{"formula": "Cs₂IrOCl₅", "sg": "Cmcm", "xc": "r2SCAN+rVV10", "largest spin moment within a sphere [μB]": 0.79}
{"formula": "VCr2Mn", "sg": "Immm", "xc": "r²SCAN", "largest spin moment within a sphere [μB]": 2.99}
{"formula": "InV₆Se₈", "sg": "P1̄", "xc": "r²SCAN", "largest spin moment within a sphere [μB]": 2.01}
{"formula": "CoNiP", "sg": "F4̄3m", "xc": "r²SCAN", "largest spin moment within a sphere [μB]": 0.75}
{"formula": "SrMnBi₂", "sg": "I4/mmm", "xc": "r2SCAN+rVV10", "largest spin moment within a sphere [μB]": 4.27, "lab value": "ordered moment 3.75 μB (single crystal, for Mn, 10 K, single-crystal neutron diffraction)"}
{"formula": "FeSiP₃O₁₁", "sg": "R3̄c", "xc": "r2SCAN+U", "largest spin moment within a sphere [μB]": 4.11, "best other order less best altermagnet [meV per magnetic atom]": -1.1}
{"formula": "Ti₃VS₆", "sg": "R3̄", "xc": "r²SCAN", "largest spin moment within a sphere [μB]": 1.99}
{"formula": "Na4Ni(P2O7)F2", "sg": "Imma", "xc": "r2SCAN+U", "largest spin moment within a sphere [μB]": 1.72, "mean spin splitting in the top 1 eV of filled states [eV]": 0.009, "mean spin splitting in the bottom 1 eV of empty states [eV]": 0.005, "best other order less best altermagnet [meV per magnetic atom]": 0.0}
{"formula": "CaFe₄Si₆", "sg": "I4̄2m", "xc": "r²SCAN", "largest spin moment within a sphere [μB]": 0.96, "best other order less best altermagnet [meV per magnetic atom]": -31}
{"formula": "Cu₂AsPO₇", "sg": "Cm", "xc": "r2SCAN+U", "largest spin moment within a sphere [μB]": 0.75, "best other order less best altermagnet [meV per magnetic atom]": -7.4}
{"formula": "ZnMnIrO6", "sg": "P-31c", "xc": "r2SCAN+U", "largest spin moment within a sphere [μB]": 2.57}
{"formula": "La2CoCu", "sg": "P4/mmm", "xc": "r²SCAN", "largest spin moment within a sphere [μB]": 1.53}